Simulation summary

crystal & space group & system & method & result & measured \\
\hline
4H-NbSe$_2$ & - & atomically thin sheet, 1 layer & DFT (r2SCAN) & work function 5.66 eV & NbSe2 (P63/mmc): work function = 5.9 eV \\
tetragonal Nb$_2$Cr$_2$CN & P4mm & (110) face, 4.3 Å film & DFT (PBEsol) & E$_{surf}$ 2.25 J m⁻² & - \\
NaCl-type InAs & - & (001) face, 16.9 Å film & rSCAN & density of states within about 0.2 eV of the Fermi energy 0.567 states/eV per atom & - \\
Ga2AlAsSb2 & Imm2 & neutral As-on-Sb antisite (next to 4 Ga), 30-atom cell, from the pure elements & PET-OMAD-S (machine-learned potential) & formation energy -0.34 eV & - \\